At the DFT-PBEsol level, Sr2Cu2ZrSe5 (space group C2/m) (-1.5% uniaxial strain along [010]) shows an atomic volume of 22 Å³ per atom.

According to DFT-r2SCAN, rhombohedral ZnTiO<sub>3</sub> (zinc metatitanate) (space group R-3) (R-3 order with 38% unlike pairs) has an atomic volume of 10 Å³ per atom.

According to GFN1-xTB (tight binding), tetragonal ordered In<sub>0.8</sub>Ga<sub>0.2</sub>N (space group I-4) (-1.2% biaxial strain in the (001) plane) has an atomic volume of 16 Å³ per atom.

According to SG4, hexagonal SnCdCa (space group P6<sub>3</sub>/mmc) has an atomic volume of 26 Å³ per atom.

At the PET-OMat-S (machine-learned potential) level, tetragonal CuMn<sub>2</sub>Hf (space group P4/mmm) shows an atomic volume of 14 Å³ per atom.

Experiment gives C2H6Br2SSe (P21/c) at ambient pressure a volume of 14.88 Å³/atom (100 K, diffraction). At the HSE06+D3(BJ) level, monoclinic C<sub>2</sub>H<sub>6</sub>Br<sub>2</sub>SSe (space group P2<sub>1</sub>/c) (at 0.5 GPa) shows an atomic volume of 14 Å³ per atom.

At the DFT-HSE06 level, NiPbH6 (space group R-3m) (+2.4% biaxial strain in the (10-10) plane) shows an atomic volume of 9 Å³ per atom.

According to DFT-r2SCAN, tetragonal Al<sub>3</sub>Co<sub>4</sub>Ti (space group I4/mmm) has an atomic volume of 12 Å³ per atom.

According to GFN1-xTB (tight binding), tetragonal ordered AlP<sub>0.5</sub>As<sub>0.5</sub> (space group P-4m2) has an atomic volume of 21 Å³ per atom.

According to rVV10, monoclinic C<sub>3</sub>H<sub>3</sub>BrN<sub>2</sub>O<sub>3</sub> (space group P2<sub>1</sub>/m) (+1% biaxial strain in the (001) plane) has an atomic volume of 12 Å³ per atom.

According to DFT-HSE06, cubic Mg<sub>2</sub>C (dimagnesium carbide) (space group Fm-3m) (-2.25% biaxial strain in the (001) plane) has an atomic volume of 13 Å³ per atom.

According to DFT-r2SCAN, rhombohedral Ge<sub>7</sub>Si<sub>6</sub>C (space group R3m) has an atomic volume of 20 Å³ per atom.

According to DFT-PBEsol, triclinic GaFe<sub>2</sub>AgTe<sub>4</sub> (space group P1) (remark: not the ground state) has an atomic volume of 28 Å³ per atom.

At the MACE-MPA-0 (machine-learned potential) level, trigonal BiZr<sub>6</sub>Ti (space group P3) shows an atomic volume of 23 Å³ per atom.

At the PET-OMat-S (machine-learned potential) level, Ti5WC2 (space group Pm) shows an atomic volume of 14 Å³ per atom.

According to SevenNet-l3i5 (machine-learned potential), tetragonal AlB<sub>4</sub>N<sub>5</sub> (space group I-4) has an atomic volume of 7 Å³ per atom.

At the BLYP level, tetragonal In<sub>3</sub>Pt (space group I4/mmm) shows an atomic volume of 25 Å³ per atom.

According to CHGNet 0.3.0 (machine-learned potential), orthorhombic VNiO<sub>4</sub> (space group Imma) (-1.2% biaxial strain in the (001) plane) has an atomic volume of 10 Å³ per atom.

At the DFT-r2SCAN level, Ru2FeAl (space group Fm-3m) (-1.6% biaxial strain in the (110) plane) (remark: not the ground state) shows an atomic volume of 13 Å³ per atom.

According to HSEsol, cubic AlAg<sub>2</sub>Ti (space group Fm-3m) has an atomic volume of 16 Å³ per atom.

According to LAK, tetragonal InHfSc<sub>2</sub> (space group P4/mmm) has an atomic volume of 24 Å³ per atom.

At the DFT-PBEsol level, orthorhombic Ir<sub>13</sub>Cr<sub>3</sub> (space group Amm2) (remark: doubtful) shows an atomic volume of 14 Å³ per atom.

At the EAM (force field) level, tetragonal Ni<sub>3</sub>Co<sub>3</sub>Fe (space group I4mm) shows an atomic volume of 11 Å³ per atom.

According to DFT-r2SCAN, hexagonal Ir<sub>6</sub>CrTi (space group P-6m2) has an atomic volume of 14 Å³ per atom.

According to DFT-PBEsol, CoAuAg4Sn6 (space group P-3m1) has an atomic volume of 21 Å³ per atom.

According to MACE-MPA-0 (machine-learned potential), monoclinic Co<sub>3</sub>FeSi<sub>2</sub> (space group C2/m) (remark: doubtful) has an atomic volume of 11 Å³ per atom.

At the DFT-HSE06 level, orthorhombic LiSb<sub>3</sub>O<sub>4</sub>Br<sub>2</sub> (space group Amm2) shows an atomic volume of 18 Å³ per atom.

At the DFT-PBEsol level, monoclinic Cd<sub>2</sub>Sn<sub>4</sub>S<sub>3</sub>Te<sub>3</sub> (space group P2/m) shows an atomic volume of 26 Å³ per atom.

According to BEEF-vdW, tetragonal SiTe<sub>2</sub> (silicon ditelluride) (space group I4/mcm) (at 3 GPa) has an atomic volume of 25 Å³ per atom.

As measured, unstrained Au (Fm-3m) has a volume of 16.88 Å³/atom (293 K, diffraction). At the rSCAN level, fcc gold (+1.5% biaxial strain in the (111) plane) shows an atomic volume of 18 Å³ per atom.

At the MACE-MPA-0 (machine-learned potential) level, monoclinic Ni<sub>8</sub>RhTa<sub>2</sub> (space group C2/m) shows an atomic volume of 12 Å³ per atom.

At the SevenNet-0 (machine-learned potential) level, rhombohedral AgScSe<sub>2</sub> (space group R-3m) shows an atomic volume of 22 Å³ per atom.